DFT results

Task: estimate the G0W0 from r²SCAN (with r²SCAN's spin-orbit coupling added) result for PbBi6O4(PO4)4 [P-1].
Answer: calculated least direct gap by G0W0 with spin-orbit coupling 4.95 eV and calculated excess of the least direct gap over the band gap by G0W0 with spin-orbit coupling 0.11 eV

Q: What does r²SCAN+rVV10 give for rhombohedral Cs₂BaTe₂O₆ [R3̄m]?
A: The formation energy is -1.85 eV/atom.

Task: estimate the DFT (r2SCAN) result for tetragonal Ni₄YP₂ [P4₂/mnm].
Answer: shear modulus 85 GPa and Young's modulus 221 GPa

Q: What does DFT (r2SCAN) give for trigonal MgCaN₂H₂ [P3m1]?
A: The electronic permittivity is 4.07, the lowest optical vibration at Γ is 113 cm⁻¹, the highest vibration at Γ, with the longitudinal shift is 3424 cm⁻¹ and the mean frequency of the polar vibrations is 247 cm⁻¹.

Task: estimate the DFT (r2SCAN) result for tetragonal Sn₃Na₁₃Se₂ [I4/mmm].
Answer: largest atomic moment 0.09 μB, magnetisation 0.00 T, size of the spin polarisation at Fermi level 20 % and lead of parallel spins over the best other order 9 meV per magnetic atom

Q: What does DFT (r2SCAN) give for ScCrC2 [P63/mmc]?
A: The net magnetic moment is 0.00 μB/atom.

Task: estimate the DFT (r2SCAN) result for hexagonal SrNaP [P6̄2m].
Answer: formation energy -0.99 eV/atom

Q: What does hybrid DFT (HSE06) give for triclinic ordered Cs₀.₅Na₀.₅BeCl₃ [P1]?
A: The calculated least direct gap is 6.95 eV.

Task: estimate the hybrid DFT (HSE06) result for monoclinic mercury diiodate [P2₁/c].
Answer: calculated band gap 3.05 eV

Task: estimate the hybrid DFT (HSE06) result for ilmenite sodium metabismuthate.
Answer: calculated band gap 2.64 eV
Experimentally, NaBiO3 (R-3) has a band gap of 2.6 eV.

Task: estimate the DFT (r2SCAN) result for tetragonal Rh₅NiHfSc [P4/mmm].
Answer: density 11.38 g/cm³, cohesive energy 5.94 eV/atom and states at Fermi level 0.878 per eV per atom

Task: estimate the DFT (PBEsol) result for Sc3Ta2N6 [C2/m].
Answer: phonon-limited resistivity at 300 K 46.1 μΩ cm

Q: What does hybrid DFT (HSE06) give for corundum-type Nb₂Mg₄O₉?
A: The calculated least direct gap is 5.27 eV.

Task: estimate the r²SCAN+U result for NiMnO2 [R-3m].
Answer: net magnetic moment 0.00 μB/atom

Task: estimate the r²SCAN+rVV10 result for rhombohedral Al₂CaAs₂ [R3̄m].
Answer: mean electron effective mass 0.35 m_e

Q: What does DFT (r2SCAN) give for triclinic Li₂Na₃Ge₂S₅ [P1̄]?
A: The formation energy is -1.10 eV/atom.

Task: estimate the DFT (r2SCAN) result for tetragonal InPt₄NiP [P4/mmm].
Answer: density 15.43 g/cm³, cohesive energy 5.19 eV/atom and states at Fermi level 0.175 per eV per atom

Q: What does DFT (r2SCAN) give for RbInMo2O8 [R-3]?
A: The formation energy is -2.12 eV/atom.

Q: What does DFT (r2SCAN) give for AgZn [P4/mmm]?
A: The net magnetic moment is 0.00 μB/atom.

Q: What does DD-r²SCANH with spin-orbit coupling give for LiNbO3-type zinc tin trioxide?
A: The calculated band gap is 4.19 eV.
Measurements on it find a band gap of 3.4 eV.

Q: What does DFT (r2SCAN) give for orthorhombic Al₄Mg₄Si₃ [Immm]?
A: The net magnetic moment is 0.00 μB/atom.

Task: estimate the r²SCAN+D4 result for ZnNbOCl4 [Cm].
Answer: calculated band gap 0.86 eV

Task: estimate the hybrid DFT (HSE06) result for trigonal Au₃YF₆ [P3̄1m].
Answer: calculated band gap 2.17 eV

Task: estimate the r²SCAN, for one domain at 0 K result for rhombohedral AcBO₃ [R3m].
Answer: size of the longitudinal piezoelectric coefficient d along c 17.5 pC/N

Task: estimate the r²SCAN+U result for orthorhombic MoCrMgO₄ [Imma].
Answer: calculated least direct gap 2.58 eV

Task: estimate the DFT (r2SCAN) result for orthorhombic dicalcium ruthenate [Cmce] (remark: the magnetic order is undecided).
Answer: net magnetic moment 0.29 μB/atom

Task: estimate the DFT (r2SCAN) result for tetragonal ZnBeSe₄C₄N₄ [I4̄].
Answer: volume 20.4 Å³/atom

Q: What does optB86b-vdW give for orthorhombic beryllium silicon nitride?
A: The density is 3.21 g/cm³ and the energy above competing phases is -155 meV/atom.
Experiment gives it a density of 3.24 g/cm³ (298 K, X-ray).

Q: What does DFT (r2SCAN) give for monoclinic Zr₂S₃ [C2/m]?
A: The calculated band gap is 0.00 eV.

Q: What does hybrid DFT (HSE06) give for hexagonal TaLiO₂ [P6₃/mmc]?
A: The volume is 9.4 Å³/atom.

Q: What does DFT (r2SCAN) give for Cu2SiS3 [Imm2] (temperature: 600, doping: 20)?
A: The conductivity mass with 10²⁰ electrons per cm³ at 600 K is 0.49 mₑ, the complexity factor with 10²⁰ electrons per cm³ at 600 K is 3.4, the peak power factor with electrons at 600 K for 10 fs along the best axis is 96.4 μW/(cm K²), the conductivity mass with 10²⁰ holes per cm³ at 600 K is 1.05 mₑ, the complexity factor with 10²⁰ holes per cm³ at 600 K is 2.0 and the peak power factor with holes at 600 K for 10 fs along the best axis is 45.4 μW/(cm K²).

Q: What does hybrid DFT (HSE06) give for rhombohedral SiB₂O₅ [R32]?
A: The calculated band gap is 7.78 eV.